Simulation summary

## Sr2Ca2Al6O13 (Fmm2)
DFT (PBEsol) results
volume: 15.4 Å³ per atom

## InGaSeTe (Pm, #6)
DFT-LDA results
volume: 28.7 Å³ per atom

## metallic silver (Ag)
DFT-LDA results
volume: 16.0 Å³ per atom
expt.: volume 16.87 Å³/atom (diffraction)

## normal spinel dizinc stannate
DFT (PBE) results
volume: 12.0 Å³ per atom